Calculated properties

Compound; Symmetry; Case; Theory; Remark; Result; experiment
ZnAl2Se4 (zinc aluminum selenide); I4_1/amd, tetragonal; -; r²SCAN; -; "computed largest energy gap near the Fermi level 2.122 eV; computed occupied-unoccupied gap 2.122 eV"; ZnAl2Se4 (I-4): band gap 3.52 eV (at 13 K, by optical spectroscopy, on a single crystal)
Fr2LiAlF6 (francium lithium aluminum fluoride); P-3m1, trigonal; -; PBE0; -; "computed largest energy gap near the Fermi level 9.198 eV; computed occupied-unoccupied gap 9.198 eV"; -
K2Na3AuO4 (potassium sodium gold oxide); C2/m, monoclinic; neutral native K interstitial (K_i), 30-atom simulation cell; DD-r²SCANH; doubtful; computed largest energy gap near the Fermi level 2.790 eV; -
cubic antiperovskite K3OI; -; Br on the I site (BrI), substituted fraction x = 1/7; GGA-PBEsol; -; "computed largest energy gap near the Fermi level 1.094 eV; computed occupied-unoccupied gap 1.094 eV"; -
fergusonite YNbO4; C2/c; Ni substituting for Nb, 1 in 4; DD-RSH-CAM; doubtful; computed largest energy gap near the Fermi level 2.767 eV; undoped YNbO4 (monoclinic fergusonite, C2/c): band gap 4.55 eV (powder, UV-vis diffuse reflectance)
ZrSn2S2Se4; -; sheet; SCAN+rVV10; -; "computed largest energy gap near the Fermi level 0.705 eV; computed occupied-unoccupied gap 0.705 eV"; -
Rb2AgCoCl6 (rubidium silver cobalt chloride); Fm-3m, cubic; -; HISS; -; "computed largest energy gap near the Fermi level 2.929 eV; computed occupied-unoccupied gap 2.929 eV"; -
ferroelectric LiNbO3; R3c, rhombohedral; Ru on the Nb site (RuNb), substituted fraction x = 1/8; HSE; -; "computed largest energy gap near the Fermi level 2.704 eV; computed occupied-unoccupied gap 2.704 eV; net spin magnetisation per cell 3 Bohr magnetons; maximum local spin moment 2.063 Bohr magnetons"; undoped LiNbO3 (R3c): optical gap 3.85 eV (single crystal, congruent composition, absorption edge at 322 nm)